| formula | system | method | calculated least direct gap [eV] | experiment |
|---|---|---|---|---|
| corundum-type Cr2O3 | DFT+U geometry obtained with the r2SCAN functional | PBE0 | 5.36 | Cr2O3 (corundum, R-3c): smallest direct gap 3.2 eV (film, 300 K, UV-Vis-IR absorption) |